Calculated properties

Task: estimate the vdW-DF-cx result for B19 TiPd (space group Pmma).
Answer: formation energy -0.56 eV per atom

Task: estimate the B3LYP result for Ba2 In1 Se5 Y1 (space group Cmc2_1, no. 36).
Answer: formation energy -1.91 eV per atom

Q: What does DFT-LDA give for F12 H24 N6 O12 S3 Sb4 (space group P3, no. 143)?
A: The formation energy is -1.49 eV per atom.

Q: What does GGA-PBE give for Bi2 Ca1 (space group Cmcm, no. 63)?
A: The formation energy is -0.55 eV per atom.

Task: estimate the DFT-LDA result for Ba1 O6 Sr1 Ti2 (space group Fm-3m, no. 225).
Answer: formation energy -3.52 eV per atom

Task: estimate the revTPSS result for szomolnokite (FeSO4·H2O) (space group C2/c, no. 15).
Answer: formation energy -1.10 eV per atom
As measured, it has a formation enthalpy of -1243.7 kJ/mol for FeSO4(H2O) (298 K).

Task: estimate the B3LYP result for beta-K2CrO4.
Answer: formation energy -2.07 eV per atom
Measurements on it find a formation enthalpy of -1403.7 kJ/mol (298 K).

Task: estimate the SCAN result for Cd1 Ge2 Na2 S6 (space group Cc, no. 9).
Answer: formation energy -0.81 eV per atom

Task: estimate the r2SCAN, corrected for spin-orbit coupling result for WCl6 (space group R-3).
Answer: formation energy -1.05 eV per atom
In the lab, it shows a formation enthalpy of -593.7 kJ/mol (298.15 K).

Q: What does r2SCAN0 give for Ho-211 (BaHo2CuO5)?
A: The formation energy is -3.10 eV per atom.

Task: estimate the rev-vdW-DF2 result for β-Ga2O3 (space group C2/m).
Answer: formation energy -1.96 eV per atom
As measured, Ga2O3 (C2/m) has a formation enthalpy of -1080 kJ/mol (298 K).

Task: estimate the PET-OMat (a learned potential that was trained on PBE), at its own relaxed structure and not DFT's result for dolomite (CaMg(CO3)2).
Answer: formation energy -2.15 eV per atom
When it is measured, the formation enthalpy is -2.4092 eV/atom (dolomite, 298 K).

Task: estimate the r2SCAN+D4 result for C15 NbCr2 (space group Fd-3m, no. 227).
Answer: formation energy 0.15 eV per atom
Experimentally, NbCr2 (Fd-3m) has a formation enthalpy of -5 kcal/mol (298 K).

Q: What does GGA-PBE give for Ga2 Ge1 S6 Sn1 (space group Fdd2, no. 43)?
A: The formation energy is -0.50 eV per atom.

Task: estimate the MACE-MPA-0 (a learned potential that was trained on PBE), at its own relaxed structure and not DFT's result for O3 Se1 Zn1 (space group Pbca, no. 61).
Answer: formation energy -1.03 eV per atom
Measurements on O3 Se1 Zn1 (phase not stated) find a formation enthalpy of -155.9 kcal/mol (298 K).

Q: What does MS2 give for galena (PbS)?
A: The formation energy is -0.52 eV per atom.
In the lab, it shows a formation enthalpy of -100.4 kJ/mol (298 K).

Task: estimate the AM05 result for TiAl3-type TaPd3.
Answer: formation energy -0.53 eV per atom
In the lab, it shows a formation enthalpy of -144.4 kJ/mol (direct synthesis calorimetry at 1473 K).

Task: estimate the PBE0 result for Bi1 Eu1 O9 W2 (space group Pnma, no. 62).
Answer: formation energy -2.20 eV per atom

Q: What does MS2 give for rutile NiF2?
A: The formation energy is -2.02 eV per atom.
In the lab, NiF2 (P42/mnm) shows a formation enthalpy of -651.5 kJ/mol, or -2.251 eV/atom (298 K).

Task: estimate the GGA-PBE result for TbScO3 (space group Pnma).
Answer: formation energy -3.53 eV per atom

Task: estimate the r2SCAN0 result for Mg10Si3O14(OH)4 (space group Pnn2).
Answer: formation energy -2.75 eV per atom
When Mg10Si3O14(OH)4 (superhydrous B, Pnnm) is measured, the formation enthalpy is -9328 kJ/mol (298 K, drop-solution calorimetry).

Q: What does GGA-PBE give for I6 Te1 Tl2 (space group P2_1/c, no. 14)?
A: The formation energy is -0.39 eV per atom.

Task: estimate the HSE06+D3 result for ErAu2 (space group I4/mmm).
Answer: formation energy -0.93 eV per atom

Q: What does GGA-PBE give for Au1 La1 (space group Pnma, no. 62)?
A: The formation energy is -0.83 eV per atom.